DFT results

* (11-20) hexagonal Co3PdNi2 surface [P-6m2, #187], film thickness 3.8 Å: PBEsol magnetic moment 1.27 μB per atom
* (010) monoclinic Bi4SeTe5 surface [C2/m, #12], film thickness 6.5 Å: LDA (remark: doubtful: it includes the strain energy of another functional's geometry) surface energy 0.55 J/m²
* monoclinic potassium tantalum oxide (KTaO3) [C2/m, #12], Ta-site Ge (Ge_Ta), sublattice concentration 1/6: optB88-vdW net spin moment of the cell 1 μB, largest spin moment on one atom 0.688 μB
* CaAuSb, thin (10-10)-oriented layer, thickness of about 8 Å, with substitution of the outermost Au by Ag: PBEsol mean distance to the nearest neighbour 2.831 Å, height between the outermost atoms 6.721 Å, distance from a replaced site to the nearest atom of the rest of the film 2.682 Å
* (100) tetragonal Sr2IrNiO6 surface [I4/m, #87], film thickness 8.2 Å: MACE-MPA-0 (machine-learned potential) surface energy 1.10 J/m²
* rhombohedral NaLuO2 [R-3m, #166]: r²SCAN lattice constant a 3.317 Å, lattice constant c 16.44 Å, density 7.313 g/cm³, mean distance to the nearest neighbour 2.299 Å, shortest distance between two atoms 2.238 Å; vs expt.: a = 3.352, c = 16.53 Å
* (11-20) wurtsalt ZnZrN2 surface [P3m1, #156], film thickness 9.8 Å: r²SCAN+rVV10 electron affinity 2.00 eV
* orthorhombic gadolinium monosilicide (GdSi) [Pnma, #62], (010) facet, film thickness 5.8 Å: PBEsol density of states within about 0.2 eV of the Fermi level 1.053 states/eV per atom, spin polarisation near the Fermi level -13.00 %, largest spin moment on one atom 7.189 μB